the Boltzmann equation for a metal (r2SCAN, scaled by Ziman's formula, with PBEsol's spin-orbit correction) run on Zr4Mo3Re5 (P-6m2, #187), spin-orbit: if heavy finished: ρph(77 K) from Ziman's formula (r2SCAN, with any SOC correction) = 12.64 μΩ·cm
Boltzmann transport in two models of scattering (r2SCAN's bands fitted to HSE06's, with spin-orbit coupling) run on YSb (P-6m2, #187) finished: two-signed thermopower at 600 K = 65 uV/K
r2SCANh run on HgAs2O6 (P-31m, #162) finished: cell volume per atom = 11.4 Å³ per atom [lab value: volume = 11.28 Å³/atom (293 K, diffraction)]
r2SCANh run on Na3Ag2AuS3 (Cmcm, #63) finished: optical dielectric constant = 3.83, min ω_opt(Γ) = 25 cm^-1, highest phonon frequency at Γ with the non-analytical term correction = 358 cm^-1
r2SCAN+U run on NaLiAg6Ni2Pd2O12 (R3, #146) finished: cell volume per atom = 11.8 Å³ per atom
HSE06 run on HfTi2O6 (Pbcn, #60) finished: total magnetic moment per atom = 0.00 Bohr magnetons per atom
DD-r2SCANH with spin-orbit coupling run on Mg2Si2As3P (C2, #5) finished: smallest vertical gap relative to the band gap Eg, both from DD-r2SCANH = 0.00 eV
HSE06 run on Y2Sc2Te3Se2S2 (P2/m, #10) finished: calculated Eg (direct) = 1.17 eV
r2SCAN+rVV10 run on HfBeSi (P6_3/mmc, #194) finished: transport spin polarization (negative if minority spins dominate) = 0.00 %, root mean square Fermi velocity = 6.14 10⁵ m/s, minimum plasma energy ħω_p over all directions = 2.81 eV, resistivity–mean free path product = 40.5 10⁻¹⁶ Ω m², best-axis ρλ product = 39.5 10⁻¹⁶ Ω m², ρ × λ (worst-case axis) = 41.0 10⁻¹⁶ Ω m²
r2SCAN run on LiAlSi3C4 (Pmn2_1, #31) finished: electronic contribution to the dielectric constant from r2SCAN = 6.86
r2SCAN run on Be12Si8BAsO24 (P-43m, #215) finished: formation energy per atom = -2.71 eV/atom
PBEsol run on Cu3Ge15O26 (Pm, #6) finished: cell volume per atom = 10.3 Å³ per atom
r2SCAN+rVV10 run on Cd3SiAs3 (P2/c, #13) finished: mass density = 5.61 g cm⁻³, energy above the convex hull of competing phases = 48 meV atom⁻¹, E_coh per atom = 2.68 eV/atom, DOS at the Fermi level = 0.03 per eV per atom
r2SCAN run on NaZnSb (Pnma, #62) finished: formation energy per atom = -0.42 eV/atom
r2SCAN+rVV10 run on TlSr6Ag3Te14 (P6_3/mcm, #193) finished: mass density = 6.13 g cm⁻³, energy above the convex hull of competing phases = 16 meV atom⁻¹, E_coh per atom = 3.49 eV/atom
r2SCAN+U run on CoVO4 (P4_3, #78) finished: bulk modulus = 188 GPa
r2SCAN run on YSbTe4 (Pm, #6) finished: Drude plasma frequency for E ∥ a = 5.86 eV, plasma frequency ωp along b = 5.73 eV, c-axis plasma frequency = 0.28 eV, difference between the maximum and minimum plasma frequencies (r2SCAN) = 5.71 eV
r2SCAN+rVV10 run on Ge3Se2S (C2/m) finished: formation energy per atom = -0.16 eV/atom
r2SCAN run on Pd2GaVO4 (R-3m, #166) finished: chroma √(a*² + b*²) = 10, lightness in CIE L*a*b* colour space = 62, colour coordinate a* = -6, b* color value (+ yellow, − blue) = 8, lowest plasma energy Ep over electric-field directions = 0.71 eV, ωp,mid/ωp,max (principal values) = 0.87
r2SCAN run on BaMgCd4P4 (P-3m1, #164) finished: total magnetic moment per atom = 0.00 Bohr magnetons per atom
HSE06 run on GaAlN2 (R3m, #160) finished: calculated Eg (direct) = 4.01 eV, calculated band-gap energy (incl. SOC) = 4.00 eV
a switching path (energies and Berry phases in r2SCAN) run on tetragonal PbTiO3 finished: intrinsic coercive field = 4.4 MV/cm
Boltzmann equation in PET-MAD, on a structure that the potential relaxed and DFT didn't run on Lu2Si2O7 (C2/m), temperature: 300 finished: coherence fraction κC/κL at 300 K (MLIP, BTE) = 2.66 %, proportion of heat-carrying phonon scattering due to 4-phonon interactions at 300 K (Peierls-Boltzmann equation, machine-learning force field) = 10.8 %, mean free path above which phonons carry half of the heat at 300 K (Boltzmann transport, machine-learned potential) = 57.3 nm, BTE-calculated a-axis lattice thermal conductivity κL at T = 300 K using a machine learning potential (MLP) = 9.35 W m⁻¹ K⁻¹, lattice thermal conductivity κb at 300 K from BTE calculations with an ML potential = 6.21 W m⁻¹ K⁻¹, MLIP-based BTE lattice thermal conductivity along c at 300 K = 8.43 W m⁻¹ K⁻¹ [lab value: thermal conductivity = 8.7 W/(m K) (polycrystal, 295 K, steady-state thermoreflectance), thermal conductivity = 4.4 W/(m K) (295 K)]
HSE06, on the structure from r2SCAN+U run on Cu2NiTiO4 (C2/m, #12) finished: optical dielectric constant = 5.86
HSE06 run on RaLa4Si3O13 (P6_3, #173) finished: calculated E_gap = 6.44 eV
PBEsol run on HfZnGa2 (P4/mmm, #123) finished: ρ(300 K) with SOC for 8 nm × 8 nm wire = 24.9 μΩ·cm
r2SCAN+rVV10 run on SrCu2SiTe4 (I-42m, #121) finished: total magnetic moment per atom = 0.00 Bohr magnetons per atom
Boltzmann equation in r2SCAN+U run on monoclinic ErNiO3 (remark: without scattering by spins) finished: lattice thermal conductivity along the least conductive direction at 300 K (BTE, r2SCAN+U) = 6.21 W m⁻¹ K⁻¹, κl,avg (300 K, phonon BTE, r2SCAN+U) = 6.82 W m⁻¹ K⁻¹
r2SCAN+rVV10 run on InSbSi2Te6 (R3, #146) finished: cell volume per atom = 31.7 Å³ per atom
r2SCANh run on rock-salt GaN (Fm-3m) (remark: without LO-TO splitting) finished: highest phonon wavenumber at q = 0 (without LO–TO splitting) = 262 cm^-1 [lab value: GaN (F-43m): highest zone-centre phonon = 552 cm⁻¹]
HSEsol, of the electrons alone, at long wavelengths run on Sn2P2S6 (Cmc2_1, #36) finished: birefringence = 0.926, RI = 2.591 [lab value: Sn2P2S6 (Pc): refractive index = 2.8 (single crystal, at 1313 nm)]
Boltzmann equation in r2SCAN run on AgCu2Sc3Se6 (C2/m, #12) finished: off-diagonal fraction κOD/κL at 300 K (BTE, r2SCAN) = 34.00 %, average frequency-normalised phonon linewidth at 300 K (Boltzmann transport, r2SCAN) = 7.50 %